Computed values

| Formula | Space group | System | Functional | Remark | Total magnetic moment per atom [μB/atom] | measured |
|---|---|---|---|---|---|---|
| PtFePdNi | P2/m | - | WC | - | 1.08 | - |
| LaMnIn₅ | P4/mmm | - | AM05 | - | 0.38 | - |
| Fe₂Te₃O₁₂ | P2₁/c | - | PBEsol | not the ground state | 0.59 | - |
| bcc Fe | Im3̄m | - | PBEsol | - | 2.09 | saturation moment per atom = 2.22 μB (magnetization) |
| FeCo₅Al₄ | P4/mmm | at 20 gigapascals | r2SCAN | - | 0.55 | - |
| FeAlSn | I4mm | (001) in-plane biaxial strain of +2.25%, no out-of-plane cell relaxation | SOGGA11 | - | 0.33 | - |
| CrPd₃ | I4/mmm | (001) plane strained biaxially by -2.4% | r2SCAN | - | 0.87 | - |
| Fe3Rh5 | P4/mmm | - | LDA | - | 0.76 | - |
| Mn₂Ta₂CSi₂ | I4/mmm | - | PBEsol | - | 0.19 | - |
| Zr₂TiCrN₄ | Imma | - | r2SCAN | - | 0.28 | - |
| Co₂PtCu₄ | Imm2 | lattice parameters set to Co₂PtNi₄ values | HSE06 | - | 0.66 | - |
| Mg₂FeIr₄Ge₃ | P4̄m2 | - | PBEsol | - | 0.29 | - |
| Fe₇Pd | I4/mmm | - | WC | - | 2.38 | - |
| Ca₃CoO | Pm3̄m | spin spiral with a rotation angle of 120° | LDA | - | 0.00 | - |
| Ru₃Ni₂ | R3̄m | lattice parameters set to Co₃Ni₂ values | SCAN+rVV10 | - | 0.21 | - |
| CaSb2VO6 | R3 | - | PBE+U | - | 0.10 | - |
| D019 Fe3Ga | P63/mmc | +1.5% biaxial strain in the (0001) plane | GAM | - | 1.99 | - |
| MnFe4Pd2Ni | P4/mmm | -1.2% uniaxial strain along [100] | r2SCAN | - | 2.11 | - |
| SrCoPdO₆ | P3̄1m | uniaxially strained by +1% along [0001] | PBEsol | doubtful: a missing or small moment may come from starting with too little spin, or none | 0.22 | - |
| CsTlRuBr₆ | P4₂/mmc | - | PBEsol | - | 0.22 | - |
| Ta₄CrC₄ | I4/m | lattice parameters set to Ta₄NbC₄ values | PBEsol | - | 0.04 | - |
| NiCl3 | R-3 | - | r2SCAN+rVV10 | - | 0.25 | - |
| Ti₄Nb₄W₄CoCu₃ | P4̄3m | - | HSE06 | - | 0.11 | - |
| Cu2CrCl6 | R3 | on the lattice of Cu2MoCl6 | rev-vdW-DF2 | - | 0.22 | - |